TbNi2Ge2 (I4/mmm) was studied in r2SCAN, where its atomic volume equals 16 Å^3/atom. Within rev-vdW-DF2, AcSbTe (P4/nmm, No. 129) is found to have an atomic volume of 34 Å^3/atom. Within r2SCAN, KAuZn (P4/nmm) is found to have an atomic volume of 27 Å^3/atom. Cs2CrSnBr6 (P4/mmm) was studied in r2SCAN+rVV10, where its atomic volume equals 34 Å^3/atom. Within r2SCANh, Ba2OTe (I-42d, No. 122) is found to have an atomic volume of 33 Å^3/atom. When Ba2OTe (P4/nmm) is measured, the volume is 31.49 Å³/atom (200 K, diffraction). WOBr3 (Immm, No. 71) was studied in r2SCAN+D4, where its atomic volume equals 26 Å^3/atom. Within optB86b-vdW, CaK2H2I2 (I4/mmm, No. 139) is found to have an atomic volume of 28 Å^3/atom. Within r2SCAN, YPO4 (Cmcm, No. 63) is found to have an atomic volume of 13 Å^3/atom. When YPO4 (I41/amd) is measured, the volume is 11.94 Å³/atom (diffraction). Cu2Mg2Se3 (R-3m) was studied in HSE06+D3, where its atomic volume equals 18 Å^3/atom. Within r2SCAN, MgLiH3 (Pnma, No. 62) is found to have an atomic volume of 9 Å^3/atom. Ba2ZrTiO6 (Fm-3m) was studied in r2SCAN+rVV10, where its atomic volume equals 14 Å^3/atom. Within r2SCAN, K3CuMo2O8 (C2) is found to have an atomic volume of 17 Å^3/atom. Within rev-vdW-DF2, SnHg3F6 (P-1, No. 2) is found to have an atomic volume of 20 Å^3/atom. Within r2SCAN, BePd7 (R3, No. 146) is found to have an atomic volume of 14 Å^3/atom. Cu4NaS4 (P-3m1, No. 164) was studied in r2SCAN+rVV10, where its atomic volume equals 16 Å^3/atom. Within r2SCAN+rVV10, B1 LiCl is found to have an atomic volume of 16 Å^3/atom. Experimentally, it has a volume of 17.00 Å³/atom (diffraction). Within r2SCAN+rVV10, PdK2Br6 (Fm-3m, No. 225) is found to have an atomic volume of 29 Å^3/atom. Within PBEsol, HgMg3Sr (P4/nmm, No. 129) is found to have an atomic volume of 26 Å^3/atom. WSe2 (C2/m, No. 12) was studied in rev-vdW-DF2, where its atomic volume equals 21 Å^3/atom. Measurements on WSe2 (P63/mmc) find a volume of 20.26 Å³/atom (diffraction). Rb2TlPo6 (I4/mmm) was studied in r2SCAN+rVV10, where its atomic volume equals 43 Å^3/atom. Within r2SCAN, LaSI (P21/c, No. 14) is found to have an atomic volume of 33 Å^3/atom. Within r2SCAN, In3AsS3 (Amm2, No. 38) is found to have an atomic volume of 28 Å^3/atom. LaSr2P2H (P-3m1, No. 164) was studied in HSE06, where its atomic volume equals 27 Å^3/atom. Within PBEsol, AlPtPdLi (F-43m, No. 216) is found to have an atomic volume of 13 Å^3/atom. LaCaNaF6 (P3, No. 143) was studied in r2SCAN, where its atomic volume equals 13 Å^3/atom. KBeBO3 (P63/m) was studied in r2SCAN+rVV10, where its atomic volume equals 12 Å^3/atom. Mg2SbI (P-3m1, No. 164) was studied in r2SCAN+rVV10, where its atomic volume equals 30 Å^3/atom. Within r2SCAN, PtRhRe (I4mm, No. 107) is found to have an atomic volume of 14 Å^3/atom. Within r2SCAN+rVV10, NaCsO (Pmn21, No. 31) is found to have an atomic volume of 22 Å^3/atom. VO2F (Cc, No. 9) was studied in LDA, where its atomic volume equals 11 Å^3/atom. Within r2SCAN, CaBr2 (Pnma, No. 62) is found to have an atomic volume of 28 Å^3/atom. Measurements on CaBr2 (Pnnm) find a volume of 32.74 Å³/atom (diffraction). AgGe2P3 (Cc, No. 9) was studied in r2SCAN+rVV10, where its atomic volume equals 21 Å^3/atom.